First-principles data

| formula | space group | case | functional | remark | atomic volume [Å3/atom] | measured |
|---|---|---|---|---|---|---|
| BaEr$_2$PdO$_5$ | Immm, #71 | - | BEEF-vdW | doubtful: the cell isn't fully relaxed | 15 | - |
| Fe2IrCo2NiGa2 | P-4m2 | - | PBEsol | - | 12 | - |
| S | C2/c, #15 | -1.5% isotropic strain within the (100) plane | rev-vdW-DF2 | - | 25 | unstrained S (Fddd): volume = 25.52 Å³/atom (diffraction) |
| Fe$_2$Pd$_7$ | Fmmm, #69 | antiferromagnetic order between adjacent (010) planes | PBEsol | - | 14 | - |